Al4TeSe2S, two-dimensional crystal, uniaxial strain of +1% in the sheet plane, transverse to the shortest primitive vector; GGA-PBEsol; unit-cell parameter a: 3.757 Å; b: 6.562 Å; avg. NN distance r_NN: 2.434 Å; vertical distance between the top and bottom atoms: 5.105 Å; shortest Te–neighbor distance in the first coordination shell: 2.619 Å; distance from Te to its farthest first-shell neighbor: 2.638 Å
In2ScAlO6 (space group Cm), -3% uniaxial strain along [100]; LDA; calculated VBM–CBM gap: 2.12 eV
WMoCo6 (space group No. 123); GGA-PBEsol; crystallographic density D_x: 11.73 g cm⁻³; avg. NN distance r_NN: 2.507 Å; unit-cell parameter a: 5.024 Å; length of lattice vector c: 3.551 Å; average nearest-neighbor distance at the 12-coordinate W site: 2.515 Å
Cd2AsCl (space group No. 156), -3.6% (0001) biaxial strain, out-of-plane dimension fixed; GGA-PBE; avg. NN distance r_NN: 2.596 Å; shortest Cd–neighbor distance in the first coordination shell: 2.531 Å; distance from Cd to its farthest first-shell neighbor: 2.776 Å
Pb2TiSnO6 (space group No. 25), +2.4% (001) biaxial strain, out-of-plane dimension fixed; GGA-PBEsol; strain energy E_s: 14.62 meV/atom; average in-plane stress (σ_xx + σ_yy)/2 (tensile > 0): 7.160 GPa
Hf2TiS3Se3 (space group No. 156); PBE+D3(BJ); volume per atom: 21.8 A^3/atom
Pt3Cd3Ga2 (space group Pmm2); GGA-PBE (remark: doubtful: it includes the strain energy of another functional's geometry); ΔH_f: -0.20 eV per atom
LiInS2 (space group P3m1); PET-MAD-S 1.6 (machine-learned potential); ΔH_f: -1.07 eV per atom
GeWO5 (space group No. 107), at p = 8 GPa; GGA-PBE (remark: doubtful); directional harmonic mean hole mass ⟨1/m_h*⟩⁻¹: 1.433 m_e
Lu2Mn2O7 (space group Fd-3m); r²SCAN; largest on-site spin moment: 2.960 μ_B
Ca2SnPCl3 (space group No. 123); rev-vdW-DF2; calculated VBM–CBM gap: 0.00 eV
W2MoO9 (space group No. 65), uniaxial strain ε = +2% along [010]; GGA-PBEsol; unit-cell parameter a: 7.377 Å; b: 13.05 Å; length of lattice vector c: 3.799 Å; crystallographic density D_x: 5.517 g cm⁻³; avg. NN distance r_NN: 1.906 Å; shortest O–neighbor distance in the first coordination shell: 1.900 Å
AgInCuSn (space group No. 6), +2.4% isotropic strain within the (001) plane; GGA-PBEsol (remark: doubtful); strain along the (001) plane normal: -3.256 %
Hg4CI4 (space group No. 139); SevenNet-l3i5 (machine-learned potential); lowest optical phonon frequency at Γ (imaginary shown as negative): -211.8 cm-1
vacancy-ordered double perovskite Cs2WCl6 (space group No. 225); GGA-PBEsol; bulk modulus B_0: 12 GPa
rocksalt SnTe (space group No. 225); GGA-PBEsol; volume per atom: 30.9 A^3/atom [lab value: volume 31.11 Å³/atom (diffraction)]
CdBe4Au3 (space group R3); r²SCAN; DOS near E_F (about ±0.2 eV): 0.195 states/eV per atom
CuFePt2F12 (space group P-1); PET-OMat-S (machine-learned potential); Hill-averaged shear modulus G_H: 18.82 GPa; VRH Young's modulus: 46.04 GPa
CdZnS2 (space group No. 160); GGA-PBEsol; lowest optical phonon frequency at Γ (imaginary shown as negative): 55.26 cm-1
Mg6GaSn (space group No. 123); SevenNet-0 (machine-learned potential); Hill-averaged shear modulus G_H: 7.53 GPa; VRH Young's modulus: 21.25 GPa; elastic tensor component C11: 54.41 GPa; elastic tensor component C12: 32.42 GPa; elastic tensor component C13: 32.58 GPa; elastic tensor component C33: 53.21 GPa
ZnCl2 (space group R-3m); PET-OMat-S+D3(BJ) (machine-learned potential); volume per atom: 21.3 A^3/atom [lab value: ZnCl2 (P21/c): volume 25.33 Å³/atom (diffraction)]
K3Co2Nb3O12 (space group No. 189); PBE+U; unit-cell parameter a: 9.615 Å; length of lattice vector c: 3.960 Å
HfTiO4 (space group I-4m2); vdW-DF-cx; volume per atom: 12.7 A^3/atom
VAuZn2 (space group No. 123), with the lattice vectors of MnAuZn2; GGA-PBEsol; DOS near E_F (about ±0.2 eV): 0.554 states/eV per atom; average v_F: 4.127 10⁵ m/s
CoNi3 (space group No. 166); WC; DOS near E_F (about ±0.2 eV): 1.214 states/eV per atom; average v_F: 2.968 10⁵ m/s; spin polarization P close to the Fermi level: -72.74 %; largest on-site spin moment: 1.676 μ_B [lab value: CoNi3 (alloy, Fm-3m): ordered moment 1.9 μB (for Co, neutron diffuse scattering)]
InAl3N4 (space group No. 156); GGA-PBE; unit-cell parameter a: 3.229 Å; length of lattice vector c: 10.55 Å; crystallographic density D_x: 4.391 g cm⁻³; avg. NN distance r_NN: 1.925 Å
AlP3N4 (space group No. 25); PBE+D3(BJ); crystallographic density D_x: 3.227 g cm⁻³; avg. NN distance r_NN: 1.724 Å; unit-cell parameter a: 3.470 Å; b: 5.703 Å; length of lattice vector c: 4.575 Å; average nearest-neighbor distance at the 3-coordinate P site: 1.774 Å
LaKO2 (space group No. 194), at p = 1.5 GPa; GGA-PBEsol; calculated smallest direct gap: 1.476 eV
TaVO5 (space group No. 6), at p = 9 GPa; LDA; volume per atom: 10.9 A^3/atom [lab value: TaVO5 (Pnma) at ambient pressure: volume 16.19 Å³/atom (diffraction)]
MgZnO2 (space group No. 141), uniaxial strain ε = -0.5% along [100]; PET-OMAD-S (machine-learned potential); strain energy E_s: 0.140 meV/atom; uniaxial stress σ (positive in tension): -0.972 GPa
Pt2Ni2SiGe3 (space group No. 6); AM05 (remark: doubtful: it includes the strain energy of another functional's geometry); ΔH_f: -0.50 eV per atom
alpha-CsPbI3 (space group Pm-3m), at 0.5 GPa; GGA-PBEsol (remark: without LO-TO splitting); highest phonon wavenumber at q = 0 (without LO–TO splitting): 88 cm-1